Calculated properties

r²SCAN predicts that CsYNb$_{2}$O$_{7}$ (Amm2, No. 38) has a volumetric mass density of 5.05 g cm⁻³ and an E$_{coh}$ of 6.44 eV atom⁻¹. r2SCAN+rVV10 gives NaAgSe (Fddd) (no spin) a heat of formation of -0.66 eV atom⁻¹. r²SCAN predicts that Ra$_{2}$OsO$_{5}$ (P4/mmm, No. 123) has a maximum local moment m$_{max}$ of 0.73 μ_B, a volume magnetization μ$_{0M}$ of 0.00 T and an energy gain of the FM state over the most stable alternative spin configuration of -103 meV per magnetic atom. GGA-PBE gives MnNi3Ge (P4/nmm) an average volume per atom of 12.9 Å³ per atom. GGA-PBE gives Ta$_{6}$GeTe$_{2}$ (I4/mmm, No. 139) an average volume per atom of 20.8 Å³ per atom. HSE gives Cs$_{2}$MoCl$_{4}$ (P4/mmm, No. 123) a calculated smallest valence-to-conduction band separation at the same k-point of 3.18 eV and a volumetric mass density of 2.99 g cm⁻³. r²SCAN gives LiMgNi$_{2}$H$_{6}$ (Fm$\bar{3}$m, No. 225) an average volume per atom of 7.0 Å³ per atom. r²SCAN predicts that LuNi$_{4}$Au (F$\bar{4}$3m, No. 216) has a volumetric mass density of 12.51 g cm⁻³, an energy above the convex hull of competing phases of 4 meV per atom, an E$_{coh}$ of 4.77 eV atom⁻¹ and a Fermi-level density of states of 0.86 per eV per atom. r2SCAN+U predicts that Cs$_{2}$TlNiO$_{4}$ (C2/m, No. 12) has a volumetric mass density of 5.79 g cm⁻³ and an energy above the convex hull of competing phases of 52 meV per atom. r2SCAN+rVV10 gives BiBeCl$_{5}$ (C2/c, No. 15) a heat of formation of -1.39 eV atom⁻¹. r²SCAN gives BaCo2(PO4)2 (P-3) a magnetic moment of 0.00 μ_B/atom. r2SCAN+rVV10 predicts that silver thioarsenate (Pmn2$_{1}$, No. 31) has a shear modulus μ of 13.5 GPa and a Young's modulus E of 37 GPa. HSE gives tetragonal ThI2Br2 (I41md) a calculated smallest valence-to-conduction band separation at the same k-point of 3.52 eV. r²SCAN predicts that TaZn$_{2}$ (P6$_{3}$/mmc, No. 194) has a shear modulus μ of 105 GPa and a Young's modulus E of 260 GPa. r²SCAN predicts that LuMn$_{4}$P$_{2}$ (P4$_{2}$/mnm, No. 136) has a maximum local moment m$_{max}$ of 2.82 μ_B, a volume magnetization μ$_{0M}$ of 0.00 T, a Fermi-level spin polarization magnitude of 0.0 % and an energy gain of the FM state over the most stable alternative spin configuration of -161 meV per magnetic atom. r²SCAN predicts that LaAu$_{2}$GaGe (I4mm, No. 107) has an incompressibility of 100 GPa. r²SCAN gives CsNaTe (P6$_{3}$/mmc, No. 194) a heat of formation of -1.18 eV atom⁻¹. PBE against the same structure gives yttrium(III) telluride (R$\bar{3}$m, No. 166) (compare: structure) a PBE energy relative to the lower-energy structure reported in the trial of 64 meV per atom. r²SCAN predicts that RbCo$_{2}$F$_{7}$ (P4/mbm, No. 127) has a magnetic moment of 0.00 μ_B/atom. r²SCAN predicts that WOsAl$_{2}$Si$_{2}$ (P4/mmm, No. 123) has an incompressibility of 216 GPa. r²SCAN gives elpasolite Rb2NaAlF6 (Fm-3m) a shear modulus μ of 29.9 GPa and a Young's modulus E of 75 GPa. r2SCAN+rVV10 predicts that rhombohedral NaCo2RuO6 (R-3) has a calculated band gap of 0.66 eV. r²SCAN gives Ta3NbCoOs3 (R-3m) an incompressibility of 277 GPa. r2SCAN+rVV10 predicts that lithium metaborate (I$\bar{4}$2d, No. 122) has an average volume per atom of 7.1 Å³ per atom. In experiments on LiBO2 (P21/c), the volume is 9.26 Å³/atom (diffraction).